Simulation summary

When NaBr [P4<sub>2</sub>/mnm] is calculated with DFT (r2SCAN), the ε<sub>∞</sub> (isotropic average) is 2.179, the zero-frequency electronic refractive index (directional average) is 1.476 and the Δn (n<sub>e</sub> − n<sub>o</sub>) is -0.001. In the lab, NaBr (Fm-3m) shows an electronic permittivity of 2.6 and a refractive index of 1.64 (single crystal, at 589.3 nm).